First-principles data

[r²SCAN+rVV10] EuGa2Se4 (Cccm) (remark: the magnetic order is undecided): magnetic moment per atom = 1.00 μB/atom
[r²SCAN] NaV2O4 (Cmcm): magnetic moment per atom = 0.00 μB/atom
[HSE] Li2C2O4 (Pnnm): magnetic moment per atom = 0.00 μB/atom
[r²SCAN] TaPdIn (F-43m): magnetic moment per atom = 0.00 μB/atom
[r²SCAN+rVV10] spinel MnCr2S4: magnetic moment per atom = 0.86 μB/atom; vs experiment: saturation moment per atom 0.1757 μB (single crystal, 1.8 K, SQUID magnetometry)
[r²SCAN] Y3Hg2 (P4/mbm): magnetic moment per atom = 0.00 μB/atom
[r²SCAN+rVV10] Tl2PbCdSe4 (P3m1): magnetic moment per atom = 0.00 μB/atom
[vdW-DF-cx] TlRhSnBr6 (P3): magnetic moment per atom = 0.00 μB/atom
[r²SCAN+U] FeF2 (Pbca): magnetic moment per atom = 0.00 μB/atom; vs experiment: FeF2 (amorphous): saturation moment per atom 1.3 μB (film, approximate; saturated at high field, below 21 K, magnetization)
[r²SCAN] Ba2ZrReO6 (P-6m2): magnetic moment per atom = 0.00 μB/atom
[r²SCAN+U] LaCoO2 (R-3m): magnetic moment per atom = 0.00 μB/atom
[r²SCANh] Li2MgS2 (P63mc): magnetic moment per atom = 0.00 μB/atom
[r²SCAN] GdCuAl2 (R-3m): magnetic moment per atom = 1.92 μB/atom
[r²SCAN] Sr2Lu2O5 (P21/m): magnetic moment per atom = 0.00 μB/atom
[r²SCAN] SrAg3Al2 (P6/mmm): magnetic moment per atom = 0.00 μB/atom
[r²SCAN] LaZn2As2 (P-3m1): magnetic moment per atom = 0.00 μB/atom
[r²SCAN] RbNbF6 (R-3): magnetic moment per atom = 0.00 μB/atom
[r²SCAN] CdCoMnSe4 (Imma): magnetic moment per atom = 0.57 μB/atom
[r²SCAN+rVV10] SnSe (P-3m1): magnetic moment per atom = 0.00 μB/atom
[r²SCAN] RhBeB (F-43m): magnetic moment per atom = 0.00 μB/atom
[r²SCAN+rVV10] CsNaLa2O4 (Pmc21): magnetic moment per atom = 0.00 μB/atom
[r²SCAN] MnSiF6 (R-3): magnetic moment per atom = 0.00 μB/atom
[r²SCAN] MgGeP2 (P41212): magnetic moment per atom = 0.00 μB/atom
[r²SCAN] MnRuOs3 (Cmcm): magnetic moment per atom = 0.00 μB/atom